{"compound": "La-Pd-Ga compound LaPdGa₃", "space_group": "I4̄m2", "method": "DFT (LDA)", "lattice constant a [Å]": 4.228, "lattice constant c [Å]": 10.42}
{"compound": "potassium yttrium sulfide (KYS₂)", "space_group": "R3̄m", "experimental value": "a = 4.022 Å (X-ray diffraction)", "method": "DFT (r2SCAN)", "lattice constant a [Å]": 4.043, "lattice constant c [Å]": 21.95, "density [g/cm³]": 3.081, "mean distance to the nearest neighbour [Å]": 2.872, "shortest distance between two atoms [Å]": 2.766}
{"compound": "Ni", "space_group": "Fm-3m", "system": "In substituting for Ni, 6.25% In", "method": "DFT (LDA)", "lattice constant a [Å]": 3.480, "mean distance from the doped site to its 12 nearest neighbours [Å]": 2.524, "change in volume per atom [%]": 5.043}
{"compound": "zirconium beryllium silicide (ZrBeSi)", "space_group": "P6₃/mmc", "system": "Al-for-Si substitution, 1 out of 8", "method": "DFT-PBEsol", "lattice constant a [Å]": 3.749, "lattice constant c [Å]": 7.103, "mean distance from the doped site to its 3 nearest neighbours [Å]": 2.208, "change in volume per atom [%]": 1.149}